First-principles data

compound, symmetry, system, measured, method, remark, result
In2 Mg1 O4, "Cmce, #64", -, -, HSE06, -, density 6.122 g cm⁻³; avg. NN distance rNN 2.050 Å; unit-cell parameter a 5.657 Å; lattice parameter b 11.39 Å; cell length c 5.353 Å; average nearest-neighbor distance at the 8-coordinate In site 2.583 Å
ordered Hg0.2Cd0.8Te, "R3m, #160", -, "Hg0.2Cd0.8Te (alloy, F-43m): band gap = 1.05 eV (300 K, optical transmission)", LDA, doubtful: the gap is so narrow that the bands may be crossed or inverted, calculated smallest valence-to-conduction band gap at the same k-point 0.054 eV
Pb5 S5 Se1 Sn1, "Pm, #6", -, -, PET-MAD-S 1.6 (machine-learned potential), -, bulk modulus 39 GPa
Cu2 Rb2 S4 Ti1, "P4_2/mcm, #132", -, -, WC, -, calculated smallest valence-to-conduction band gap at the same k-point 1.885 eV
Au3 Ca2 Ga4 Ni1, "P-4m2, #115", +2.4% isotropic strain within the (100) plane, -, WC, -, calculated energy gap 0.00 eV
Hg1 Pt2 Sn4, "R-3m, #166", -, -, PET-OMAD-S (machine-learned potential), -, lowest zone-center optical phonon frequency (negative if imaginary) 35.99 cm⁻¹
Sn6SSeTe4, P-3m1, on the lattice of Ge6SSeTe4, -, HSE06, "doubtful: the k-points may have missed a band edge, or a crossing of bands", calculated smallest valence-to-conduction band gap at the same k-point 0.221 eV
Cd2 Ga1 Li1 Se4, "I-42m, #121", -, -, WC, doubtful: it includes the strain energy of another functional's geometry, ΔHf -0.72 eV per atom